DFT results

We ran DFT (r2SCAN) on Ta3NbVN5 in P3m1 and found that its average volume per atom is 10.4 Å3/atom. When Al2 W1 in Cmcm, #63 (at 3 GPa) is calculated with DFT (r2SCAN), the average volume per atom is 14.7 Å3/atom. When Ac1 Ag1 Pb2 Se4 in I4/mmm, #139 (lattice fixed to that of NaAcPb2Se4) is calculated with DFT (r2SCAN), the calculated minimum direct energy gap is 1.042 eV. When Ag3 F7 Ti1 in R3m, #160 ([11-20] axis strained uniaxially by -2%) is calculated with hybrid DFT (HSE06), the calculated minimum direct energy gap is 3.438 eV. When N3 Y2 Zr1 in I4/mmm, #139 is calculated with MACE-MPA-0 (machine-learned potential), the softest optical mode frequency at q = 0 (negative if unstable) is 149.5 cm-1. When Ag1 Cu1 V3 in Cmcm, #63 is calculated with r2SCAN+SOC, the average volume per atom is 13.7 Å3/atom. When Au1 La1 S1 Sr1 Te2 in Cmcm, #63 (under biaxial strain of +0.8% in the (001) plane) is calculated with DFT (r2SCAN), the softest optical mode frequency at q = 0 (negative if unstable) is -32.78 cm-1. We ran MACE-MPA-0 (machine-learned potential) on Sr2AuN in R-3m (remark: without LO-TO splitting) and found that its ω_max(Γ) is 328 cm-1. When Bi1 Ga1 O3 in Cm, #8 (ε_biax = +2% in the (001) plane, all other strains zero) is calculated with HSE06+BSE, the refractive index at λ = 589 nm from the Bethe–Salpeter equation is 2.364. Experiment gives Ir (Fm-3m) a volume of 14.15 Å³/atom (diffraction). When hcp iridium in P6_3/mmc, #194 is calculated with OFR2, the average volume per atom is 14.2 Å3/atom. We ran r2SCAN+D3(BJ) on Al1 Ga1 Na2 S4 in I-4, #82 and found that its conduction-band effective mass is 0.32 m0. When Y2BiO2 in I4/mmm (+4.5% uniaxial strain along [100], other dimensions held) is calculated with PET-OMat-S (machine-learned potential) (remark: without LO-TO splitting), the ω_max(Γ) is 496 cm-1. When Mg1 Pb1 S1 Se1 in P4/mmm, #123 is calculated with DFT-PBEsol, the Voigt–Reuss–Hill shear modulus is 34.79 GPa, the Young's modulus E in the Hill approximation is 87.60 GPa, the single-crystal elastic constant C11 is 102.2 GPa, the single-crystal elastic constant C12 is 56.82 GPa, the single-crystal elastic constant C13 is 19.37 GPa and the single-crystal elastic constant C33 is 149.7 GPa. When HfTiGe2O8 in I-4 is calculated with DFT-PBEsol, the maximum phonon frequency at Γ (simulation cell) is 777.7 cm-1 and the E_mix (ref. HfGeO4 and TiGeO4, both I41/a) is 14.06 meV/atom. We ran PET-MAD-S 1.6 (machine-learned potential) on Ba2 O5 Tl2 in Ima2, #46 (under biaxial strain of +1.2% in the (001) plane) and found that its softest optical mode frequency at q = 0 (negative if unstable) is -128.9 cm-1. We ran optB88-vdW on ordered RbCl0.25Br0.75 in Pm-3m, #221 and found that its calculated E_gap is 4.33 eV. When Al2 As1 Ga1 P2 in Imm2, #44 is calculated with hybrid DFT (HSE06), the calculated E_gap is 2.14 eV. We ran DFT (r2SCAN) on Cl6 La1 Rb3 in C2/m, #12 and found that its ΔHf is -2.45 eV atom⁻¹. When GeBiSe3 in P-31m is calculated with HSE06+D3(BJ), the compression modulus is 33 GPa. We ran DFT (r2SCAN) on Ni6 Sb1 Ta1 in Cmmm, #65 and found that its average volume per atom is 12.2 Å3/atom. When Mo1 Si1 in P4/nmm, #129 is calculated with DFT (r2SCAN), the average volume per atom is 13.9 Å3/atom. When V5Si in R-3m (on the lattice of Ti5Si) is calculated with SevenNet-0 (machine-learned potential) (remark: doubtful: a control may not isolate what it is meant to, or may not be quite as described), the softest optical mode frequency at q = 0 (negative if unstable) is -56.52 cm-1. When Ba1 Ga2 Pd2 Sc1 in P-3m1, #164 (lattice fixed to that of BaYPd2Ga2) is calculated with hybrid DFT (HSE06), the density of states within about 0.2 eV of the Fermi energy is 0.671 states/eV per atom. When Ga3 P3 S3 Tl2 in Pm, #6 is calculated with PET-OMAD-S+D3(BJ) (machine-learned potential), the ΔHf is -0.28 eV atom⁻¹.